Computed values

Crystal & Symmetry & System & Theory & Remark & Result & observed \\
\hline
ZrTiV2Si8 & C222 & - & DFT-PBE & - & electronic density of states near the Fermi level (within about 0.4 eV) 0.353 states/eV per atom; mixing enthalpy with respect to F222 TiVSi4 and F222 ZrVSi4 3.723 meV per atom & - \\
Tl2ScAlF8 & I4/mmm & - & DFT-r2SCAN & - & formation enthalpy -3.38 eV per atom & - \\
TiO2 & P6222 & - & SevenNet-0 (machine-learned potential) & - & V/N 20.1 Å^3/atom & TiO2 (P42/mnm): volume 10.41 Å³/atom (diffraction) \\
TiPtSe2Te2 & Pm & 2D sheet, 1-layer slab & rev-vdW-DF2 & doubtful & work function Φ 5.10 eV & - \\